Simulation summary

[HSE12s] (110)-oriented Au2SrGe2 surface [P4/nmm, #129], t_film = 8.9 Å (remark: doubtful: it includes the strain energy of another functional's geometry): γ_surf = 0.79 J m-2
[PET-OMat-S (machine-learned potential)] Co2Pt2Ni7 [C2/m]: isotropic shear modulus μ (Hill approximation) = 86.47 GPa, VRH-averaged elastic modulus E = 227.2 GPa, Poisson's ratio νH in the Hill approximation = 0.314, longitudinal sound velocity vl (polycrystalline) = 5.200 km/s, isotropic aggregate VS = 2.708 km/s, ΘD (elastic) = 396.7 K
[r2SCAN+rVV10] Mo2WO8 [P-3m1, #164], two-dimensional crystal, 1 layer thick: heat of formation = -2.01 eV per atom
[PBEsol] CrHf2Si2 [P4/mbm, #127], neutral missing hafnium atom, 30-site supercell: D(E) averaged from about 0.4 eV below to about 0.4 eV above EF = 0.634 states/eV per atom, spin polarisation of the electronic states near the Fermi level = -3.88 %, M_tot per cell = 1.881 Bohr magnetons, max. atomic spin moment ms = 0.485 Bohr magnetons
[PBEsol] Li8N2Te [I41md, #109], arsenic dopant on a tellurium site, 1 of 4 replaced (remark: doubtful: the moment doesn't fit the electron count, so bands are partly filled on this k-mesh): M_tot per cell = 0.662 Bohr magnetons, max. atomic spin moment ms = 0.068 Bohr magnetons
[PBEsol] FeYGe2 [R-3m, #166] (remark: not the ground state): heat of formation = -0.56 eV per atom
[PET-OMat-S (machine-learned potential)] (001)-oriented Ni6Pt5Co surface [Immm, #71], t_film = 5.6 Å: γ_surf = 2.05 J m-2
[HSE06] MgCdZn4S6 [P3m1], neutral Zn vacancy (site 2 of 4), 36-atom cell (remark: doubtful: the moment doesn't fit the electron count, so bands are partly filled on this k-mesh): calculated widest band gap in the vicinity of the Fermi level = 2.365 eV, calculated electronic gap between occupied and empty levels = 0.000 eV, M_tot per cell = 1 Bohr magnetons, max. atomic spin moment ms = 0.301 Bohr magnetons
[r2SCAN] Pt3Pd3FeCr [Amm2, #38]: magnetic moment = 1.01 μB per atom
[HSE06] Mg2SiO4 (dimagnesium silicate) [Fd-3m, #227], lead dopant on a silicon site, 1 of 8 replaced: calculated widest band gap in the vicinity of the Fermi level = 4.516 eV, calculated electronic gap between occupied and empty levels = 4.516 eV [experiment: undoped Mg2SiO4 (Pnma): optical gap 8.4 eV (optical absorption and reflectivity)]
[HSE06] MgZn3SeTe3 [R3m], neutral Zn-on-Te antisite (site 3 of 3), 32-atom cell: calculated widest band gap in the vicinity of the Fermi level = 0.491 eV, calculated electronic gap between occupied and empty levels = 0.000 eV
[PBEsol] Cu5NiCo [I4mm, #107], platinum dopant on a nickel site, 1 of 5 replaced: D(E) averaged from about 0.4 eV below to about 0.4 eV above EF = 0.595 states/eV per atom, spin polarisation of the electronic states near the Fermi level = -39.75 %, M_tot per cell = 10.17 Bohr magnetons, max. atomic spin moment ms = 1.663 Bohr magnetons
[MACE-MPA-0 (machine-learned potential)] Al3Au2IrZrHf2 [Amm2, #38]: volume = 18.1 Å³/atom
[HSE06] CaZnSn [P63mc], (10-10) surface, 12.0 Å film: calculated energy band gap = 0.00 eV
[HSE06] Ta2V3Mo [R-3m] (remark: doubtful: it includes the strain energy of another functional's geometry): E_mix (ref. TaV2 and TaMo2, both Fd-3m) = -120.6 meV/atom
[MACE-MPA-0 (machine-learned potential)] MgBi2 [C2/m] (remark: doubtful: it relaxed to a cell whose proportions differ from the given one's by over 8%): volume = 29.8 Å³/atom